Simulation summary

Task: estimate the LDA result for AlSiCN [P3m1] (-1.2% biaxial strain in the (0001) plane).
Answer: volume 10 Å³/atom

Q: What does PBEsol give for NbMo2C2 [R-3m]?
A: The volume is 12 Å³/atom.

Q: What does vdW-DF-cx give for orthorhombic CaAgAsO4 [Cmcm]?
A: The volume is 14 Å³/atom.

Q: What does rMS-RPBEl give for monoclinic Tl4SiGe3P4 [Cm]?
A: The volume is 26 Å³/atom.

Task: estimate the SevenNet-0 (machine-learned potential) result for CaY2Cu [P4/mmm].
Answer: volume 28 Å³/atom

Task: estimate the MACE-MPA-0 (machine-learned potential) result for rhombohedral MgSc2O [R3m].
Answer: volume 17 Å³/atom

Q: What does HSE06 give for BaSe3 [Pc] (remark: doubtful: it relaxed to a cell whose proportions differ from the given one's by over 8%)?
A: The volume is 33 Å³/atom.
Experimentally, BaSe3 (P-421m) has a volume of 28.15 Å³/atom (diffraction).

Task: estimate the r2SCAN result for orthorhombic Nb2CSi [Pmn21].
Answer: volume 14 Å³/atom

Q: What does SCAN+rVV10 give for MgZnSe2 [P-4m2] (at 1 GPa)?
A: The volume is 24 Å³/atom.

Task: estimate the PBEsol result for monoclinic LaAuS3 [P21/m].
Answer: volume 24 Å³/atom

Q: What does HSE06 give for monoclinic CsSnH2Br [Cm]?
A: The volume is 31 Å³/atom.

Task: estimate the LAK result for tetragonal BeZnS2 [P-4m2].
Answer: volume 17 Å³/atom

Q: What does r2SCAN give for hexagonal MgMoN2 [P63mc]?
A: The volume is 11 Å³/atom.
When MgMoN2 (P63/mmc) is measured, the volume is 9.68 Å³/atom (298 K, diffraction).

Task: estimate the r2SCAN result for rhombohedral CdGa2Se2 [R-3m].
Answer: volume 28 Å³/atom

Q: What does r2SCAN+SOC give for TiNb [I4/mmm]?
A: The volume is 18 Å³/atom.

Task: estimate the HSE06 result for NaAg4Cl5 [I4/mmm].
Answer: volume 22 Å³/atom